{"formula": "rhombohedral NbSi3C4", "sg": "R3m", "xc": "PBEsol", "average volume per atom [Å³/atom]": 11.2}
{"formula": "tetragonal ZnInGaS4", "sg": "I-4", "xc": "HSE06", "average volume per atom [Å³/atom]": 22.7}
{"formula": "AgYAl", "sg": "P63/mmc", "xc": "PBEsol", "average volume per atom [Å³/atom]": 20.9}
{"formula": "orthorhombic Mg6SiSn", "sg": "Amm2", "xc": "r2SCAN+SOC", "average volume per atom [Å³/atom]": 21.2}
{"formula": "pyrite-type tin dioxide", "xc": "PBEsol", "average volume per atom [Å³/atom]": 11.1, "experimental value": "SnO2 (P42/mnm): volume 11.91 Å³/atom (diffraction)"}
{"formula": "Li2GeTe3", "sg": "Imm2", "xc": "r2SCAN", "average volume per atom [Å³/atom]": 30.4}
{"formula": "tetragonal BaRuZnGe2", "sg": "I-4m2", "xc": "PBEsol", "average volume per atom [Å³/atom]": 20.9}
{"formula": "rhombohedral Ni2PtTe6", "sg": "R-3", "xc": "PET-OMAD-S (machine-learned potential)", "average volume per atom [Å³/atom]": 22.7}